First-principles data

The (11-20) surface of SrIrCoO6 (P312) (5.1 Å film) was studied in DFT-LDA (remark: doubtful: it includes the strain energy of another functional's geometry), where its E_surf equals 1.11 J/m^2.
Within r2SCAN+D3(BJ)-ATM+SOC, LaIrRhAs2 (P4/nmm, No. 129) (remark: doubtful: it includes the strain energy of another functional's geometry) is found to have a formation energy from the elements of -1.01 eV atom⁻¹.
Within DFT (r2SCAN), Co replacing Fe (next to 8 Ni and 4 Pt) in Fe3Pt2Ni7 (P-4m2, No. 115) (dopant: Co, 8.33%) is found to have a lattice parameter a of 3.622 Å, a cell parameter along the c axis of 10.77 Å and a ΔV/V (per-atom volumes) of -0.145 %.
A (11-20)-oriented surface of Pb3SnS3Se (R3m, No. 160) (4.2 Å slab) was studied in DFT (r2SCAN), where its E_vac − E_VBM equals 4.82 eV.
Within PET-OMAD-S (machine-learned potential), Ag2GeSeTe2 (Cmc2_1, No. 36) is found to have a formation energy from the elements of -0.04 eV atom⁻¹.
Within optB88-vdW, Cd3ZnSe4 (I-42m, No. 121) (remark: doubtful: it includes the strain energy of another functional's geometry) is found to have a formation energy from the elements of -0.60 eV atom⁻¹.
Li replacing Au in AuCu3 (Pmmm, No. 47) (1 of 8 replaced) was studied in DFT (PBEsol), where its electronic DOS in a window of about ±0.4 eV centered on the Fermi energy equals 0.293 states/eV per atom.
A (110) film of Y5PdTe4 (about 13 Å thick (on the ordered crystal's own axes), with S for the outermost Te) was studied in DFT (PBEsol), where its ⟨dNN⟩ equals 2.770 Å, its separation of the outermost nuclei along the surface normal equals 11.47 Å and its distance from a substituted site to the nearest host atom in the film equals 2.680 Å.
Within hybrid DFT (HSE06), Ge substituting for Si in CrSiTe3 (R-3) (1 in 6) is found to have a calculated widest band gap in the vicinity of the Fermi level of 0.785 eV, a calculated energy gap between occupied and unoccupied states of 0.785 eV, a net μ_spin per cell of 18 μ_B and a maximum spin magnetic moment on a single atom of 3.448 μ_B. As measured, undoped CrSiTe3 (layered rhombohedral R-3) has a band gap of 0.4 eV (single crystal, 300 K, UV-visible absorption).
Within DFT (PBEsol), Sn replacing Ga (site 3 of 3) in Sr2IrPt3Ga4 (C222, No. 21) (1 of 12 replaced) is found to have an electronic DOS in a window of about ±0.4 eV centered on the Fermi energy of 0.454 states/eV per atom.
In substituting for Ge in Sr2ZrGeO6 (Fm-3m) (1 in 4) was studied in DFT (PBEsol) (remark: doubtful: the moment doesn't fit the electron count, so bands are partly filled on this k-mesh), where its calculated widest band gap in the vicinity of the Fermi level equals 4.020 eV and its calculated energy gap between occupied and unoccupied states equals 0.000 eV.
Within HISS, a (010)-oriented surface of Fr4RbBr5 (Immm, No. 71) (10.9 Å slab) is found to have a CBM depth below vacuum of 1.35 eV.